First-principles data

* monoclinic Cu2SiS3 in Cc: HSE06 calculated smallest direct gap 2.52 eV, D_calc 3.90 g cm⁻³, energy above the convex hull of competing phases -33 meV per atom [measured: band gap 2.56 eV (powder), density 3.63 g/cm³ (low-temperature)]
* AuPS4 in P42/mcm: HSE06 calculated smallest direct gap 2.46 eV
* NaSmSe2 in Fd-3m: PBE (remark: 4f levels left out) calculated smallest direct gap 1.67 eV
* Cd3SeO6 in R3: HSE06 calculated smallest direct gap 1.93 eV
* BiCd3I3 in R3m: HSE06 calculated smallest direct gap 2.11 eV
* RbCuCd(CN)4 in I-4m2: r2SCAN calculated smallest direct gap 2.75 eV
* CaPo (calcium polonide) in F-43m: r2SCAN calculated smallest direct gap 2.78 eV
* CsN5 in Cm: HSE06 calculated smallest direct gap 7.69 eV, D_calc 2.54 g cm⁻³, energy above the convex hull of competing phases 82 meV per atom
* Re3Se4Cl in P-1: HSE06 calculated smallest direct gap 1.91 eV
* Rb2NaSc(BO3)2 in P-3m1: r2SCAN calculated smallest direct gap 4.33 eV
* cesium lutetium oxide CsLuO2 in P63/mmc: HSE06 calculated smallest direct gap 4.44 eV, D_calc 7.97 g cm⁻³, energy above the convex hull of competing phases 12 meV per atom [measured: CsLuO2 (phase not stated): density 7.8 g/cm³]
* cesium tungsten selenide Cs2WSe4 in Fd-3m: HSE06 calculated smallest direct gap 2.54 eV
* KBiS2 (potassium bismuth sulfide) in Fd-3m: HSE06 calculated smallest direct gap 2.29 eV [measured: KBiS2 (alloy, Fm-3m): band gap 1.23 eV (diffuse reflectance)]
* AlSnO2N in Cc: PBE calculated smallest direct gap 1.82 eV
* KSmP2S6 in P21: PBE (remark: 4f levels left out) calculated smallest direct gap 2.63 eV
* GdTi3(BO3)4 in R32: r2SCAN calculated smallest direct gap 0.60 eV
* calcium beryllium nitride Ca2BeN2 in Ibam: HSEsol calculated smallest direct gap 2.68 eV, D_calc 3.27 g cm⁻³, energy above the convex hull of competing phases 97 meV per atom
* HfO2 (hafnium oxide) in P4/nbm: HSE06 calculated smallest direct gap 5.91 eV, D_calc 10.64 g cm⁻³, energy above the convex hull of competing phases 58 meV per atom [measured: HfO2 (monoclinic, P21/c): smallest direct gap 5.61 eV (powder, 300 K, diffuse reflectance); HfO2 (phase not stated): density 10.2 g/cm³]
* cesium magnesium gold selenide CsMgAuSe2 in Cccm: HSE06 calculated smallest direct gap 3.03 eV
* Sr(OH)F (strontium hydroxyfluoride) in Cm: r2SCAN+rVV10 calculated smallest direct gap 5.90 eV
* KAsF6 in R-3: HSE06 calculated smallest direct gap 8.15 eV
* HfSeS in R3m: HSE06 calculated smallest direct gap 2.46 eV
* iron ruthenium phosphide FeRuP4 in P2/m: HSE06 calculated smallest direct gap 1.72 eV
* CaZrO3 (calcium zirconate) in R3c: HSE06 calculated smallest direct gap 6.20 eV, D_calc 4.52 g cm⁻³, energy above the convex hull of competing phases 9 meV per atom [measured: CaZrO3 (perovskite type, Pnma): density 4.621 g/cm³ (X-ray cell volume)]
* TlPb2TaSe5 in I4/mcm: HSE06 calculated smallest direct gap 0.80 eV
* lead copper niobium oxide Pb2CuNbO5 in Cmm2: r2SCAN calculated smallest direct gap 2.10 eV
* Sn3Ge2Br8 in P3m1: HSE06 calculated smallest direct gap 0.43 eV
* V2O5 (vanadium pentoxide) in C2/m: HSE06 calculated smallest direct gap 3.97 eV [measured: V2O5 (Pmmn): smallest direct gap 2.3 eV (powder, diffuse reflectance)]
* RbB2F7 in Cm: r2SCAN0 calculated smallest direct gap 11.57 eV, D_calc 2.51 g cm⁻³, energy above the convex hull of competing phases 13 meV per atom
* Tl3ReO2(CN)4 in P-1: r2SCAN calculated smallest direct gap 2.53 eV
* lithium chromium molybdenum sulfide Li2CrMoS4 in P2/m: HSE06 calculated smallest direct gap 1.99 eV
* magnesium beryllium fluoride MgBeF4 in I41/a: r2SCAN0 calculated smallest direct gap 11.75 eV, D_calc 3.43 g cm⁻³, energy above the convex hull of competing phases 85 meV per atom